According to r2SCAN+rVV10, CrSeBr (Pmmn, #59) (remark: the magnetic order is undecided) has a maximum atomic magnetic moment μ_max of 2.91 μ_B, a magnetisation μ0M of 0.49 T and a ferromagnetic stabilization energy relative to the lowest competing magnetic order of 0.0 meV per magnetic atom. According to r2SCAN+U, MgCo2O3 (Cmc2_1, #36) has a maximum atomic magnetic moment μ_max of 2.47 μ_B, a magnetisation μ0M of 0.00 T and a ferromagnetic stabilization energy relative to the lowest competing magnetic order of -39 meV per magnetic atom. At the DFT-r2SCAN level, TiTa2AgZnSn2Ge (Pm) (remark: the magnetic order is undecided) shows a maximum atomic magnetic moment μ_max of 0.91 μ_B, a magnetisation μ0M of 0.00 T and an abs(P(EF)) of 0.00 %. According to r2SCAN+rVV10, TiV2Se3 (P6_3/mmc, #194) has a maximum atomic magnetic moment μ_max of 2.35 μ_B, a magnetisation μ0M of 0.00 T and a ferromagnetic stabilization energy relative to the lowest competing magnetic order of -149 meV per magnetic atom. At the DFT-r2SCAN level, TiCo5Bi (P-3, #147) (remark: the magnetic order is undecided) shows a maximum atomic magnetic moment μ_max of 1.95 μ_B, a magnetisation μ0M of 0.85 T, an abs(P(EF)) of 57 % and a ferromagnetic stabilization energy relative to the lowest competing magnetic order of 0.0 meV per magnetic atom. At the DFT-r2SCAN level, CeVO4 (P2_1/m, #11) (remark: the magnetic order is undecided) shows a maximum atomic magnetic moment μ_max of 0.59 μ_B, a magnetisation μ0M of 0.14 T and a ferromagnetic stabilization energy relative to the lowest competing magnetic order of 1 meV per magnetic atom. At the DFT-r2SCAN level, Zr4CoPd4Sn4 (P-43m, #215) shows a maximum atomic magnetic moment μ_max of 1.82 μ_B, a magnetisation μ0M of 0.00 T, an abs(P(EF)) of 0.00 % and a ferromagnetic stabilization energy relative to the lowest competing magnetic order of -10 meV per magnetic atom. Experiment gives V2O3 (Ia-3) an ordered moment of 0.71 μB (cubic bixbyite, for V, 4 K, neutron powder diffraction). At the DFT-r2SCAN level, V2O3 (Ia-3, #206) (remark: the magnetic order is undecided) shows a maximum atomic magnetic moment μ_max of 1.65 μ_B, a magnetisation μ0M of 0.91 T, an abs(P(EF)) of 100 % and a ferromagnetic stabilization energy relative to the lowest competing magnetic order of 3 meV per magnetic atom. According to r2SCAN+U+rVV10, CrWF7 (P2_1, #4) (remark: the magnetic order is undecided) has a maximum atomic magnetic moment μ_max of 2.43 μ_B, a magnetisation μ0M of 0.15 T and a ferromagnetic stabilization energy relative to the lowest competing magnetic order of -2 meV per magnetic atom. At the DFT-r2SCAN level, MnAl3 (Pm-3m) shows a maximum atomic magnetic moment μ_max of 3.36 μ_B, a magnetisation μ0M of 0.00 T, an abs(P(EF)) of 0.00 % and a ferromagnetic stabilization energy relative to the lowest competing magnetic order of -67 meV per magnetic atom. At the DFT-r2SCAN level, LuUOs4 (F-43m, #216) shows a maximum atomic magnetic moment μ_max of 1.68 μ_B, a magnetisation μ0M of 0.00 T, an abs(P(EF)) of 0.00 % and a ferromagnetic stabilization energy relative to the lowest competing magnetic order of -56 meV per magnetic atom. According to DFT-r2SCAN, Ca3Ti2VN6 (P2_1/m, #11) has a maximum atomic magnetic moment μ_max of 0.49 μ_B, a magnetisation μ0M of 0.00 T, an abs(P(EF)) of 0.00 % and a ferromagnetic stabilization energy relative to the lowest competing magnetic order of -23 meV per magnetic atom. According to DFT-r2SCAN, LiTiO2 (I4_1/amd, #141) has a maximum atomic magnetic moment μ_max of 0.29 μ_B, a magnetisation μ0M of 0.00 T, an abs(P(EF)) of 0.00 % and a ferromagnetic stabilization energy relative to the lowest competing magnetic order of -5 meV per magnetic atom. According to DFT-r2SCAN, Mn3CoNi2 (R32) has a maximum atomic magnetic moment μ_max of 3.55 μ_B, a magnetisation μ0M of 0.97 T, an abs(P(EF)) of 38 % and a ferromagnetic stabilization energy relative to the lowest competing magnetic order of -54 meV per magnetic atom. At the r2SCAN+U level, Sr2MoO4 (Cmce, #64) shows a maximum atomic magnetic moment μ_max of 1.01 μ_B, a magnetisation μ0M of 0.00 T and a ferromagnetic stabilization energy relative to the lowest competing magnetic order of -84 meV per magnetic atom. At the DFT-r2SCAN level, Na3Os5Pb2 (P-3m1, #164) shows a maximum atomic magnetic moment μ_max of 1.13 μ_B, a magnetisation μ0M of 0.00 T, an abs(P(EF)) of 0.00 % and a ferromagnetic stabilization energy relative to the lowest competing magnetic order of -10 meV per magnetic atom.